compound  space group  case  functional  volume [Å3/atom]  experimental value
Ba1 O6 Pb1 Zr2  Pmm2  +1% uniaxial strain along [010]  SevenNet-0 (machine-learned potential)  15.4  -
Hf1 S1 Se1  P3̄m1  -  PET-OMat-S+D3(BJ) (machine-learned potential)  22.9  -
In1 Rb1 Te2  I4/mcm  -  r2SCAN  37.5  -
Ge2 Pb1 Si16 Sn1  Pm  -  PBE  22.2  -
BiSb3Se2Te4  R3m  -  PBE+D3(BJ)  30.2  -
manganese monotelluride  Fm3̄m  -  r2SCAN  25.3  MnTe (P63/mmc): volume = 24.89 Å³/atom (diffraction)
Nb1 Se1 Te1  P6₃mc  -  rev-vdW-DF2  24.5  -
Ga2 In1 Sb3  Imm2  -  PET-OMAD-S (machine-learned potential)  30.4  -
ordered Mg₀.₄Cd₀.₆Te  R3m  -1% uniaxial strain along [0001]  r2SCAN  34.5  -
N5 Ta8  Cmmm  -  PET-OMat-S (machine-learned potential)  12.7  -
Mo1 Pd1 Te4  P3̄m1  at 1.5 GPa  LDA  23.9  -
Ni1 Sc3 Si3  C2/m  -  PBE  16.8  -
Mg3 S5 Se1 Zn3  P3m1  -1.5% uniaxial strain along [11-20]  PBE  22.0  -
Rb3LiO2  Pn-3m  -  MACE-MPA-0 (machine-learned potential)  24.0  -
Al2 As1 Bi1  R3m  -  PBEsol  27.2  -
Al1 As3 Ga2  P3m1  -  PBE+D3  23.4  -
Al1 Hf1 Lu1 O5  Amm2  at 6 GPa  MACE-MPA-0 (machine-learned potential)  12.8  -
Mn4 O3 S3  R32  +1.5% biaxial strain in the (0001) plane  MACE-MPA-0 (machine-learned potential)  15.3  -
InP  P63/mmc  -  PBE  21.6  InP (F-43m): volume = 25.41 Å³/atom (diffraction)
O2 Pb1 Sn1  Cm  -  rVV10  19.1  -
SnSi2O6  C222  +1.5% biaxial strain in the (100) plane  rigid-ion Morse (force field)  17.1  -
In2SnO5  Pnma  -  PBEsol  14.1  -
O8 Si3 Ti1  C2/m  -  r2SCAN  8.4  -
mercury(II) sulfide  P6₃mc  started as P63mc (form 1)  r2SCAN  26.2  HgS (F-43m): volume = 25.05 Å³/atom (diffraction)
Al3 As2 Sb1  I4̄m2  -  PET-OMAD-S (machine-learned potential)  24.9  -
ZnO  F-43m  +1% biaxial strain in the (111) plane  PBEsol+D3(BJ)  11.8  unstrained ZnO (P63mc): volume = 11.90 Å³/atom (298 K, diffraction)
hexagonal Ni₂In  P6₃/mmc  -  PET-OMat-S (machine-learned potential)  14.0  volume = 12.97 Å³/atom (diffraction)
Al2 Ga3 In1 N6  P3m1  +1.5% biaxial strain in the (0001) plane  PET-OMAD-S (machine-learned potential)  12.0  -
Ba2 O6 Ti1 Zr1  P4/mmm  -  SevenNet-0+D3(BJ) (machine-learned potential)  14.0  -
ScCu3In2O6  C2/m  -1.5% uniaxial strain along [100]  PBE  13.9  -
Al1 Nb1 W2  Fm3̄m  -  AM05  15.7  -
orthorhombic germanium(II) sulfide  -  at 2 GPa  MACE-MPA-0 (machine-learned potential)  20.6  GeS (Pnma) at ambient pressure: volume = 20.54 Å³/atom (diffraction)